Calculated properties

r²SCAN+D4 gives YOBr in P4/nmm a sliding barrier ΔE_slide of 5.14 meV Å⁻² and an interlayer sliding barrier (at the harder gap if there are two) of 5.14 meV Å⁻².
r²SCAN+U predicts that NaTi₂O₄ in P2/m has a calculated bandgap energy of 0.73 eV.
r2SCAN meta-GGA gives ScHf₄N₅ in I4/m an enthalpy of formation of -1.99 eV atom⁻¹.
r2SCAN meta-GGA gives MnPd(CN)₂ in R3̄m a ρ of 4.73 g/cm^3, an atomisation energy per atom of 5.24 eV atom⁻¹ and a density of states at the Fermi level of 0.176 per eV per atom.
r2SCAN meta-GGA predicts that K₃AuO in Pm3̄m has a cell volume per atom of 28.5 Å^3/atom. In the lab, it shows a volume of 28.78 Å³/atom (diffraction).
r2SCAN meta-GGA predicts that YCu₂O₄ in C2/c has a cell volume per atom of 10.8 Å^3/atom.
DFT (PBE) gives Eu₂Pt₂In in C2/c a maximum local moment m_max of 6.72 Bohr magnetons, a net magnetization of 1.34 T, an unsigned degree of spin polarisation at E_F of 59 % and a lowest energy among non-FM spin configurations, referenced to FM of 8 meV per magnetic atom.
r2SCAN meta-GGA gives LiMnNiGe in F4̄3m a ρ of 6.38 g/cm^3, an atomisation energy per atom of 3.59 eV atom⁻¹ and a density of states at the Fermi level of 0.253 per eV per atom.
r2SCAN meta-GGA predicts that CsCdH₃ in Pnma has an enthalpy of formation of -0.15 eV atom⁻¹.
r2SCAN meta-GGA gives BaFe₂Se₄ in I422 an enthalpy of formation of -1.03 eV atom⁻¹.
r²SCAN+rVV10 predicts that Sr(OCN)₂ in Fdd2 has a calculated bandgap energy of 5.35 eV.
r²SCAN+rVV10 gives RbSb₂ in C2/m an enthalpy of formation of -0.40 eV atom⁻¹.
r2SCAN meta-GGA predicts that CaYAlO4 in Aem2 has an enthalpy of formation of -3.50 eV atom⁻¹.
DFT (PBE) predicts that (H3O)CaF3 in R3c has a magnetic moment per atom of 0.00 Bohr magnetons per atom.
DFT (PBE) gives U₅IrTe₃ in P6₃/mcm a cell volume per atom of 24.5 Å^3/atom.
DFT (PBE) gives NdTaN₂ in P6₃/mmc a shear modulus G of 133.7 GPa and a modulus of elasticity of 335 GPa.
DFT (PBE) gives Li2MgIr in Fm-3m a ρ of 6.77 g/cm^3, an atomisation energy per atom of 3.10 eV atom⁻¹ and a density of states at the Fermi level of 0.42 per eV per atom.
r2SCAN meta-GGA predicts that CdMn₂O₄ in I4₁/a has a maximum local moment m_max of 3.25 Bohr magnetons, a net magnetization of 0.00 T and a lowest energy among non-FM spin configurations, referenced to FM of -11 meV per magnetic atom.
DFT (PBE) gives Mn₃RhPt₄ in I4/mmm a PBE magnetocrystalline anisotropy field of 11.8 T, a magnetic hardness parameter κ (PBE) of 4.19, a theoretical limit of the maximum energy product (BH)_max in PBE of 23 kJ/m³ and a net magnetisation μ0M calculated with the PBE functional of 0.34 T.
r²SCAN+rVV10 gives FeVO₄ in I4₁md a cell volume per atom of 9.9 Å^3/atom. Experiment gives FeVO4 (Cmcm) a volume of 11.86 Å³/atom (diffraction).
r²SCAN+D4 predicts that C₂H₆O₄N₂S in C2 (no spin) has a ρ of 1.71 g/cm^3.
r2SCAN meta-GGA gives Y₆UO₁₂ in R3̄ a magnetic moment per atom of 0.00 Bohr magnetons per atom.
DFT (PBE) predicts that GeO2 in I-4 has an enthalpy of formation of -1.53 eV atom⁻¹. When GeO2 (hexagonal, P3121) is measured, the formation enthalpy is -132.6 kcal/mol.
r²SCAN+U gives CsFeSi₂O₆ in P1 a ρ of 3.43 g/cm^3.